First-principles data

## Pb3ScSe4 in Pm-3m, cubic
PET-OMAD-S (machine-learned potential) results
Voigt–Reuss–Hill shear modulus: 21.83 GPa
Young's modulus E in the Hill approximation: 58.02 GPa
frequency of the highest optical mode at Γ in the computed cell: 124.3 cm-1
Hill-averaged Poisson ratio: 0.329
isotropic aggregate VP: 3.330 km/s
transverse sound velocity vt of the polycrystalline aggregate: 1.682 km/s

## Na4MgZn3As4 in I-42m
LDA results
mean atomic volume: 20 Å³/atom

## AlB2-type TaB2 in P6/mmm, hexagonal
PBEsol results
remark: doubtful
phonon-limited basal-plane resistivity at 300 K: 9.512 μΩ-cm
ρc (phonon-limited, 300 K): 9.366 μΩ-cm
electron-phonon interaction constant lambda: 0.855
observed: resistivity = 14 μΩ cm, resistivity = 37 μΩ cm (hexagonal)

## SiC in Imm2, orthorhombic
PBEsol results
remark: doubtful: the gap is so narrow that the bands may be crossed or inverted
calculated electronic band gap: 0.1 eV
observed: SiC (6H, P63mc): band gap = 3.02 eV

## Nb2WTa in Fm-3m, cubic
r2SCAN results
formation energy from the elements: 0.0 eV/atom

## rock-salt LiCl
r2SCAN results
mean atomic volume: 16 Å³/atom
observed: volume = 17.00 Å³/atom (diffraction)

## half-Heusler TiCoSb in F-43m
PET-OMAD-S (machine-learned potential) results
Voigt–Reuss–Hill shear modulus: 71.84 GPa
Young's modulus E in the Hill approximation: 186.0 GPa
c11: 265.6 GPa
c12: 93.59 GPa
c44: 63.69 GPa
Hill-averaged Poisson ratio: 0.295
observed: Young's modulus = 196 GPa (half-Heusler, polycrystal, spark plasma sintered, PEM)

## NbZrC2 in P4/mmm, tetragonal, 1 + 1 superlattice
PBE+SOC results
electronic density of states near the Fermi level (within about 0.4 eV): 0.307 states/eV per atom